First-principles data

## Au3Cu2 [R-3m, no. 166]
TM results
E_form: 0.05 eV per atom

## Sc3P2Bi [P63/mmc, no. 194], uniaxial strain ∥ [0001]: -4.5%
r2SCAN results
remark: doubtful: the average over energy may be far from the value at the Fermi level itself, and can even change the other way
D(E) averaged from about 0.4 eV below to about 0.4 eV above EF: 0.330 states/eV per atom

## UCo2Ge2 [P4/mmm, no. 123]
MACE-MPA-0 (machine-learned potential) results
cell volume per atom: 15.8 A^3/atom
lab value: UCo2Ge2 (I4/mmm): volume = 15.81 Å³/atom (diffraction)

## MgCdBe2S4 [P3m1, no. 156]
r2SCAN results
Debye temperature ΘD from the average sound velocity: 361.8 K

## TaNb2Mo8 [C2/m], +2% biaxial strain in the (001) plane
r2SCAN results
longest Nb–neighbour distance in the first coordination sphere: 3.217 Å
out-of-plane strain normal to (001): -1.924 %

## strontium plumbate [I4/mcm, no. 140]
PBEsol results
lowest optical-branch frequency at the BZ center (negative for an imaginary mode): -125.9 cm^-1

## MnGaGe [P4/nmm, no. 129]
WC results
cell volume per atom: 14.6 A^3/atom

## GeSi5 [R32, no. 155]
r2SCAN results
lattice parameter a: 6.674 Å
unit-cell parameter c: 19.12 Å
theoretical density: 2.877 g/cm³
average distance from each atom to its closest neighbor: 2.358 Å

## WTiO4 [I41md, no. 109]
PBEsol results
remark: doubtful: the average over energy may be far from the value at the Fermi level itself, and can even change the other way
D(E) averaged from about 0.4 eV below to about 0.4 eV above EF: 0.516 states/eV per atom

## iron(II) pyrophosphate [P21/c, no. 14]
PBEsol results
maximum atom-resolved spin moment: 3.607 μB

## Ni3Au2AgPb2 [Amm2, no. 38]
r2SCAN results
E_form: 0.21 eV per atom

## atokite (Pd3Sn), (001) biaxial strain, ε = -1%
PET-OMat-S (machine-learned potential) results
cell volume per atom: 16.3 A^3/atom
lab value: unstrained Pd3Sn (Pm-3m): volume = 15.61 Å³/atom (diffraction)

## Bi2Se2Te [R3m], +3% biaxial strain in the (0001) plane
HSE06+D3 results
calculated electronic band gap: 0.58 eV
lab value: unstrained Bi2Se2Te (alloy, R-3m): band gap = 0.25 eV (ARPES at 10-80 K)

## layered lithium niobite, uniaxial strain ∥ [1-100]: +1.5%
HSE06 results
calculated electronic band gap: 2.29 eV

## Na3InCl6 [R3, no. 146]
HSE06+BSE results
ground-state direct-exciton binding energy: 1.546 eV
spectral position of the lowest-energy bright exciton: 3.937 eV
n at 589 nm including e–h interaction: 1.837

## HfZr2TaSe8 [P2/m, no. 10], uniaxial strain ∥ [100]: +2.4%
r2SCAN+D3(BJ) results
cell volume per atom: 24.8 A^3/atom